We ran DFT-LDA on 2H-WSe2 and found that its lattice parameter a is 3.250 Å and its c is 12.818 Å. Experimentally, it has a = 3.287, c = 12.983 Å (2H hexagonal, powder, 300 K, synchrotron XRD).
When Ba5Ta4O15 (space group P-3m1) is calculated with r2SCAN meta-GGA, the lattice parameter a is 5.800 Å and the c is 11.849 Å. When it is measured, a = 5.776, c = 11.82 Å (5H).
When A15 Nb3Al (space group Pm-3n) is calculated with rev-vdW-DF2, the lattice parameter a is 5.170 Å. Experiment gives Nb3Al (Pm-3n) a = 5.187 Å (Cr3Si type).
We ran revPBE on α-BiTaO4 and found that its lattice parameter a is 5.789 Å, its b-axis length is 12.000 Å and its c is 5.085 Å. Experiment gives BiTaO4 (Pnna) a = 5.638, b = 11.773, c = 4.961 Å (diffraction, on the paper's own axes).
We ran HSE06 hybrid DFT on marcasite-type RuAs2 (space group Pnnm) and found that its lattice parameter a is 5.406 Å, its b-axis length is 6.179 Å and its c is 2.967 Å. Measurements on it find a = 5.428, b = 6.183, c = 2.969 Å (diffraction, on the paper's own axes).
We ran rev-vdW-DF2 on filled skutterudite LaRu4P12 and found that its lattice parameter a is 8.094 Å. In experiments on LaRu4P12 (Im-3), a = 8.06 Å (filled skutterudite, high-pressure synthesis).
We ran BLYP on tetragonal Ta5Si3 and found that its lattice parameter a is 6.627 Å and its c is 12.077 Å. As measured, Ta5Si3 (I4/mcm) has a = 6.516, c = 11.873 Å (experimental value quoted from Jiang and Junru 1988).
When CuAlTe2 (space group I-42d) is calculated with r2SCAN+D4, the lattice parameter a is 6.017 Å and the c is 11.957 Å. Experimentally, CuAlTe2 (I-42d) has a = 5.976, c = 11.8 Å (chalcopyrite, 298 K).
We ran rev-vdW-DF2 on CeRu2Si2 (space group I4/mmm) and found that its lattice parameter a is 4.187 Å and its c is 9.647 Å. Experiment gives it a = 4.185, c = 9.794 Å (diffraction).
When ordered Ba0.6Sr0.4TiO3 (space group C2/m) is calculated with HSE06+D3, the lattice parameter a is 16.581 Å, the b-axis length is 5.532 Å, the c is 6.775 Å and the β is 105.80 degrees.
When kesterite Cu2ZnSnS4 is calculated with rev-vdW-DF2, the lattice parameter a is 5.438 Å and the c is 10.871 Å. In experiments on Cu2ZnSnS4 (I-4), a = 5.427, c = 10.848 Å (kesterite, X-ray diffraction).
We ran vdW-DF2 on KPb2Cl5 (space group P21/c) and found that its lattice parameter a is 9.017 Å, its b-axis length is 8.195 Å, its c is 12.923 Å and its β is 90.05 degrees.
When Na2Ga2GeS6 (space group Fdd2) is calculated with HSE06+D3, the lattice parameter a is 12.506 Å, the b-axis length is 22.194 Å and the c is 7.099 Å. As measured, Na2Ga2GeS6 (Fdd2) has a = 12.405, b = 22.73, c = 7.274 Å (293 K, diffraction, on the paper's own axes).
We ran HSEsol on SrMg3SiN4 (space group I41/a) and found that its lattice parameter a is 11.438 Å and its c is 13.452 Å. As measured, it has a = 11.495, c = 13.512 Å (293 K, diffraction).
We ran r2SCAN+D4 on kesterite Cu2ZnGeS4 and found that its lattice parameter a is 5.285 Å and its c is 10.483 Å. As measured, Cu2ZnGeS4 (I-4) has a = 5.343, c = 10.511 Å (295 K, neutron powder Rietveld refinement).
We ran PBE+D3 on claudetite (As2O3) and found that its lattice parameter a is 4.543 Å, its b-axis length is 12.858 Å, its c is 6.763 Å and its β is 127.09 degrees. Experiment gives it a = 4.546, b = 13.001 Å (X-ray diffraction, on the paper's own axes).
When D-type Er2S3 is calculated with SCAN, the lattice parameter a is 10.022 Å, the b-axis length is 3.959 Å, the c is 17.441 Å and the β is 98.56 degrees.
When rock-salt ScN is calculated with r2SCANh, the lattice parameter a is 4.493 Å. Experimentally, it has a = 4.498 Å (powder X-ray diffraction).
When ordered chalcopyrite ZnSnP2 is calculated with RPBE, the lattice parameter a is 5.761 Å and the c is 11.538 Å. Measurements on it find a = 5.65, c = 11.3 Å (chalcopyrite, 298 K).
We ran vdW-DF2 on α-Co2SiO4 and found that its lattice parameter a is 10.570 Å, its b-axis length is 6.110 Å and its c is 4.909 Å. Measurements on it find a = 10.284 Å (powder XRD with Si standard, on the paper's own axes).
We ran BEEF-vdW on SrGeO3 (space group Pm-3m) and found that its lattice parameter a is 3.864 Å.
We ran vdW-DF2 on spinel ZnFe2O4 (space group Fd-3m) and found that its lattice parameter a is 8.645 Å. Measurements on ZnFe2O4 (Fd-3m) find a = 8.44 Å.
We ran DFT-LDA on perovskite KNiF3 (space group Pm-3m) and found that its lattice parameter a is 3.903 Å. Measurements on it find a = 4.01 Å (perovskite).
We ran r2SCAN meta-GGA on NaLiHSiB3O8 (space group P21/c) and found that its lattice parameter a is 6.740 Å, its b-axis length is 13.810 Å, its c is 7.669 Å and its β is 124.19 degrees.